With DFT (LDA), we obtain for γ-TiAl (20 GPa) a volume per atom of 13.4 Å³ per atom. With PET-MAD-S 1.6+D3(BJ) (machine-learned potential), we obtain for half-Heusler HfPtGe an aggregate compressional wave velocity V$_{P}$ of 4.261 km/s, an aggregate shear-wave velocity V$_{S}$ of 2.063 km/s and a Debye temperature from elastic constants of 259.3 K. Calculations on Al2BP3 (space group I-4m2) (-1% uniaxial strain along [100]) with optB86b-vdW yield a m$_{e}$* of 0.34 m_0. With PET-OMAD-S (machine-learned potential), we obtain for spinel ZnGa$_{2}$O$_{4}$ a mean κ$_{lat}$ (T = 300 K) of 20.61 W/(m·K) and an average κ$_{L}$ at room temperature (isotopically pure) of 20.95 W/(m·K). In the lab, it shows a thermal conductivity of 22.1 W/(m K) (single crystal, 295 K, laser flash diffusivity). Calculations on RuIrGeV (space group P4mm) with r2SCAN+SOC yield a near-Fermi-level density of states (DOS, window half-width ≈ 0.2 eV) of 0.782 states/eV per atom and a Fermi-surface average of v$_{F}$ of 3.786 10⁵ m/s. Calculations on hexagonal La$_{2}$O$_{2}$S with DFT-PBE yield a computed E$_{g}$^dir of 3.276 eV. Calculations on fcc La (space group Fm$\bar{3}$m) with DFT-PBE (remark: doubtful) yield a near-Fermi-level density of states (DOS, window half-width ≈ 0.2 eV) of 1.937 states/eV per atom and a Fermi-surface average of v$_{F}$ of 3.857 10⁵ m/s. Calculations on ordered Ga$_{0.5}$Al$_{0.5}$As (space group P$\bar{4}$m2) with DFT-PBEsol yield a G$_{Hill}$ of 41.26 GPa, an E$_{Hill}$ of 103.7 GPa, a ν (Hill average) of 0.256, a Vickers hardness predicted by an empirical model of 6.231 GPa and an aggregate compressional wave velocity V$_{P}$ of 5.300 km/s. Calculations on rock salt ScS (space group Fm$\bar{3}$m) (under biaxial strain of +1% in the (111) plane) with DFT-r2SCAN yield a minimum optical phonon frequency ω$_{min}$ at the Γ point (imaginary modes negative) of 308.8 cm⁻¹, an e-ph resistivity at room temperature (I ∥ ab) of 38.31 micro-ohm cm, a c-axis electron-phonon resistivity at room temperature of 38.27 micro-ohm cm, a total EPC strength λ of 0.986 and a mean free path of electrons at room temperature of 2.390 nm. When unstrained ScS (Fm-3m) is measured, the resistivity is 20 μΩ cm (300 K). When unstrained ScS (rocksalt, Fm-3m) is measured, the electron–phonon coupling constant is 0.61 (ceramic, by McMillan's formula, specific heat with McMillan formula). Calculations on RuNbCN (space group R3m) with PET-OMat-S (machine-learned potential) yield a formation energy from the elements of -0.22 eV per atom. Calculations on fcc Ti (under biaxial strain of +0.8% in the (111) plane) with optB86b-vdW yield a near-Fermi-level density of states (DOS, window half-width ≈ 0.2 eV) of 1.702 states/eV per atom, a Fermi-surface average of v$_{F}$ of 3.466 10⁵ m/s, a directionally averaged bare plasma frequency of 5.905 eV, a basal-plane Drude plasma energy ħω_p of 5.930 eV, a c-axis Drude plasma frequency of 5.854 eV and a directionally averaged resistivity–mean free path product of 5.363 10⁻¹⁶ Ω m². In experiments on unstrained Ti (P63/mmc), the plasma energy is 2.52 eV (Drude fit by eye to infrared optical constants). With PET-OMAD-S (machine-learned potential), we obtain for rock salt PbTe (space group Fm$\bar{3}$m) a ν (Hill average) of 0.285, an aggregate compressional wave velocity V$_{P}$ of 2.816 km/s, an aggregate shear-wave velocity V$_{S}$ of 1.543 km/s and a Debye temperature from elastic constants of 159.0 K. Experiment gives it a Poisson's ratio of 0.26, a longitudinal speed of sound of 2910 m/s (300 K, ultrasonic pulse-echo), a transverse speed of sound of 1559 m/s and a Debye temperature of 130 K (calorimetric, average over 20-260 K). With PET-OMat-S (machine-learned potential), we obtain for α-quartz SiO2 (space group P3121) (-1% biaxial strain in the (0001) plane) a volume per atom of 13.1 Å³ per atom. As measured, unstrained SiO2 (P3121) has a volume of 12.58 Å³/atom (diffraction). With PBE+D3(BJ), we obtain for alpha-Sn (2 GPa) a near-Fermi-level density of states (DOS, window half-width ≈ 0.2 eV) of 0.043 states/eV per atom. With DFT-PBEsol, we obtain for rock-salt TiC (space group Fm-3m) (+1.6% biaxial strain in the (001) plane, other dimensions held) an e-ph resistivity at room temperature (I ∥ ab) of 14.64 micro-ohm cm, a c-axis electron-phonon resistivity at room temperature of 13.93 micro-ohm cm, a total EPC strength λ of 0.213 and a mean free path of electrons at room temperature of 19.17 nm. Experimentally, unstrained TiC (Fm-3m) has a resistivity of 68 μΩ cm (295 K, handbook value) and a resistivity of 50 μΩ cm (293 K). Calculations on MoGeSi (space group Fdd2) with DFT-PBEsol (remark: doubtful) yield a near-Fermi-level density of states (DOS, window half-width ≈ 0.2 eV) of 0.253 states/eV per atom. Calculations on rock-salt CaTe (space group Fm-3m) (at 0.5 GPa) with DFT-r2SCAN yield a harmonic average of the effective mass of holes over crystal directions of 0.351 m_0. With DFT-PBEsol, we obtain for YAlGe (space group I4$_{1}$md) (constrained to the LaAlGe lattice) an average nearest-neighbor distance ⟨d$_{NN}$⟩ of 2.725 Å and a ⟨d⟩ from the Y site to its 12 NNs of 3.279 Å. With DFT-PBE, we obtain for B1 SrO (remark: without LO-TO splitting) a maximum zone-center phonon frequency (no LO-TO splitting) of 191 cm⁻¹. Measurements on SrO (Fm-3m) find a highest zone-centre phonon of 227 cm⁻¹ (infrared dielectric response). Calculations on fluorite-type ScH$_{2}$ (space group Fm$\bar{3}$m) with DFT-PBE (remark: without LO-TO splitting) yield a maximum zone-center phonon frequency (no LO-TO splitting) of 1192 cm⁻¹. With DFT (LDA), we obtain for tetragonal LiInO$_{2}$ a computed band gap of 1.87 eV. As measured, it has an optical gap of 4.0 eV (from a Tauc plot, at an unstated temperature, by diffuse reflectance, on a powder). With DFT-PBEsol, we obtain for CaRu2As2 (space group I4/mmm) a volume per atom of 17.7 Å³ per atom. Calculations on NaN$_{3}$ (space group R$\bar{3}$m) with DFT (LDA) yield a volume per atom of 13.4 Å³ per atom. With HSE06@PBE, we obtain for antifluorite Na$_{2}$Se (under biaxial strain of +3% in the (001) plane) a computed band gap of 2.74 eV. With DFT-PBEsol, we obtain for rock salt BaS (space group Fm$\bar{3}$m) (remark: without LO-TO splitting) a maximum zone-center phonon frequency (no LO-TO splitting) of 147 cm⁻¹. When it is measured, the highest zone-centre phonon is 150 cm⁻¹ (infrared reflection TO mode). With DFT-PBE, we obtain for rock salt LaS (space group Fm$\bar{3}$m) (under biaxial strain of -2.4% in the (001) plane) a minimum optical phonon frequency ω$_{min}$ at the Γ point (imaginary modes negative) of 241.6 cm⁻¹. Calculations on W$_{3}$Nb$_{2}$ (space group R$\bar{3}$m) (constrained to the W$_{3}$Mo$_{2}$ lattice) with DFT-PBEsol yield an intrinsic resistivity at 300 K of 4.0 micro-ohm cm. With DFT-r2SCAN, we obtain for ZnCu (space group P6$_{3}$/mmc) a volume per atom of 12.5 Å³ per atom. In experiments on ZnCu (Pm-3m), the volume is 12.77 Å³/atom (diffraction). Calculations on ordered CdTe$_{0.75}$S$_{0.25}$ (space group P$\bar{4}$3m) with DFT-PBE yield a mixing energy relative to CdTe and CdS in the F$\bar{4}$3m structure of 25.21 meV atom⁻¹. Calculations on KYTe$_{2}$ (space group R$\bar{3}$m) with DFT-HSE06 yield a computed E$_{g}$^dir of 3.036 eV. With PET-OMAD-S (machine-learned potential), we obtain for TiTaVAl$_{5}$ (space group P4/mmm) a minimum optical phonon frequency ω$_{min}$ at the Γ point (imaginary modes negative) of 139.4 cm⁻¹. Calculations on AgCuAl$_{2}$ (space group P4/mmm) with DFT-PBE (remark: without LO-TO splitting) yield a maximum zone-center phonon frequency (no LO-TO splitting) of 291 cm⁻¹.